Within r²SCAN+U, calcium nickel oxide (Ca2Ni5O12) (No. 2) is found to have a magnetic moment per atom of 0.00 Bohr magnetons per atom.

Within r2SCAN meta-GGA, iron zinc boride (Fe3Zn2B) (No. 213) is found to have a volume per atom of 11.2 Å³ per atom.

Within G0W0 from r²SCAN (with r²SCAN's spin-orbit coupling added), Se4S (No. 154) is found to have a minimum vertical band gap from one-shot GW with spin-orbit coupling of 2.61 eV and a computed difference between the direct and fundamental band gaps (G0W0+SOC) of 0.21 eV.

Au2GaGe3As (No. 51) was studied in r2SCAN meta-GGA, where its volume per atom equals 21.6 Å³ per atom.

Within HSE06 hybrid DFT, tetragonal lead titanate is found to have a computed band-gap energy of 3.06 eV.

Within the Hubbard-I limit (on PBEsol, with multiplets scaled to measurement), intermetallic La3SmNi4 (No. 156) is found to have a Hubbard-I f-ion valence of 3 and a valence-band-to-f charge-transfer energy in the Hubbard-I approximation of 0.8 eV.

Within r²SCAN+rVV10, a (001)-oriented GeNb2Mo2S8 surface (No. 64) (against: TiO2) is found to have a semilocal IP of 4.82 eV and a depth of the conduction band minimum below the vacuum level in semilocal DFT of 4.12 eV.

Within HSE06+D3, Cs6Sb2Se7 (No. 4) is found to have a volume per atom of 39.6 Å³ per atom.